Simulation summary

At the r²SCAN level, Sn2PbBaO6 [P4/mmm] shows a lattice constant a of 4.109 Å, a lattice constant c of 8.211 Å, a density of 8.119 g/cm³, a mean distance to the nearest neighbour of 2.219 Å, a shortest distance from O to its first shell of neighbours of 2.033 Å and a longest distance from O to its first shell of neighbours of 2.072 Å.
Experiment gives RuSrO3 (Pnma) a = 5.567, b = 5.53, c = 7.845 Å (orthorhombic perovskite (GdFeO3 type), 300 K, Pbnm setting, x-ray and neutron diffraction, on the paper's own axes) and a density of 6518 kg/m³, or 6.518 g/cm³ (orthorhombic perovskite). According to GGA-PBEsol, orthorhombic RuSrO3 has a lattice constant a of 5.499 Å, a lattice constant b of 7.797 Å, a lattice constant c of 5.533 Å, a density of 6.626 g/cm³, a mean distance to the nearest neighbour of 2.074 Å and a shortest distance from O to its first shell of neighbours of 1.980 Å.
At the r2SCAN+rVV10 level, GeBi3SbSe7 [P3m1] shows a lattice constant a of 4.090 Å, a lattice constant c of 22.75 Å, a density of 6.923 g/cm³ and a mean distance to the nearest neighbour of 2.846 Å.
At the GGA-PBEsol level, a sheet of Ni3VTe8 (remark: not the ground state) shows a lattice constant a of 3.630 Å, a lattice constant b of 12.38 Å, a mean distance to the nearest neighbour of 2.546 Å, a height between the outermost atoms of 3.339 Å, a shortest distance from Ni to its first shell of neighbours of 2.511 Å and a longest distance from Ni to its first shell of neighbours of 2.573 Å.
According to GGA-PBE, SnAlMg6 [P-6m2] has a lattice constant a of 6.266 Å, a lattice constant c of 5.156 Å, a density of 2.761 g/cm³, a mean distance to the nearest neighbour of 3.100 Å, a shortest distance from Mg to its first shell of neighbours of 3.071 Å and a longest distance from Mg to its first shell of neighbours of 3.195 Å.
When LaBO3 (P21/m) is measured, a = 6.348, b = 5.084, c = 4.186 Å (diffraction, on the paper's own axes). When unstrained LaBO3 (high-temperature monoclinic, P21/m) is measured, the density is 5.06 g/cm³ (directly measured density). At the GGA-PBE level, H-LaBO3 [P21/m] (+1% uniaxial strain along [001]) shows a lattice constant a of 4.180 Å, a lattice constant b of 5.128 Å, a lattice constant c of 6.493 Å, a density of 4.982 g/cm³, a mean distance to the nearest neighbour of 1.588 Å and a shortest distance from O to its first shell of neighbours of 1.381 Å.
At the GGA-PBE level, ZnSiN2 [P3m1] (ε_biax = -1.2% in the (0001) plane) shows a lattice constant a of 3.036 Å, a lattice constant c of 5.298 Å, a density of 4.771 g/cm³, a mean distance to the nearest neighbour of 1.784 Å, a shortest distance from Zn to its first shell of neighbours of 1.951 Å and a longest distance from Zn to its first shell of neighbours of 2.118 Å.
According to r²SCAN, NbTaAsP [Imm2] ([010] axis strained uniaxially by +1.6%) has a lattice constant a of 3.346 Å, a lattice constant b of 3.469 Å, a lattice constant c of 11.52 Å, a density of 9.430 g/cm³, a mean distance to the nearest neighbour of 2.559 Å and a shortest distance from Ta to its first shell of neighbours of 2.571 Å.